DFT results

1. LiAg2 (P-3m1): r²SCAN volume per atom 16.5 A^3/atom
2. β-brass (ZnCu) (Pm-3m): PET-OMat-S (machine-learned potential) volume per atom 13.0 A^3/atom; vs measured: volume = 12.77 Å³/atom (diffraction)